DFT results

According to DFT-PBEsol, HfTiTa2Nb2C6 [P3m1, trigonal] has a density of states within about 0.4 eV of the Fermi energy of 0.308 states/eV per atom.
According to DFT-PBE, the NbAl5 (10-10) surface [P6_322, hexagonal] (8.7 Å thick) has a surface formation energy of 1.70 J/m2.
At the DFT-PBE level, Ga2Te3 (gallium(III) telluride) [Cc, monoclinic] (remark: doubtful) shows a polycrystalline Poisson's ratio ν (Hill average) of 0.212.
According to DFT-PBE, Co6PdPtSi8 [R3, rhombohedral] has a density of states within about 0.4 eV of the Fermi energy of 0.367 states/eV per atom and a mixing enthalpy with respect to R3 Co3PdSi4 and R3 Co3PtSi4 of -0.409 meV atom⁻¹.
According to DFT-PBEsol, Cs3Rb3Au2Ge8 [Pmm2, orthorhombic] has an atomic volume of 33.8 Å^3/atom.
At the DFT (LDA) level, Pb at the Ga position in GaIn2P2As [P3m1, trigonal] (1/4 substitution) shows an a of 4.127 Å, a unit cell dimension c of 10.03 Å, a doped-site bond distance d_avg, averaged over the 4 nearest neighbours of 2.699 Å and a change in cell volume per atom of 3.610 %.
According to DFT-PBE, a neutral Ti vacancy (next to 6 N) in Ti2HfCN2 [P3m1] (under +2.4% of biaxial strain in the (0001) plane, 24-atom cell) has a density of states within about 0.4 eV of the Fermi energy of 0.227 states/eV per atom.
According to DFT-PBEsol, SrInAl2Sb [P3m1, trigonal] has an atomic volume of 27.5 Å^3/atom.
According to rev-vdW-DF2, cubic gallium arsenide has a computed E_gap (HOMO-LUMO) of 0.000 eV.
At the DFT (LDA) level, Ge at the As position in CuAu-I ordered InGaAs2 (1/16 substitution) (remark: doubtful) shows a substitution energy E_sub of 1.01 eV.
According to r²SCAN+rVV10, Hg at the In position in InBr (indium(I) bromide) [Cmcm, orthorhombic] (1/12 substitution) has a computed max. energy gap near EF of 1.110 eV and a computed E_gap (HOMO-LUMO) of 0.000 eV. In experiments on InBr (Cmcm), the band gap is 2.13 eV (an indirect exciton gap, at 2 K, by wavelength-modulated absorption, on a single crystal).
According to DFT-PBE, a (110) slab of TiAl (titanium aluminide) [Pmmm, orthorhombic] (9.5 Å thick) has a work function φ of 4.28 eV.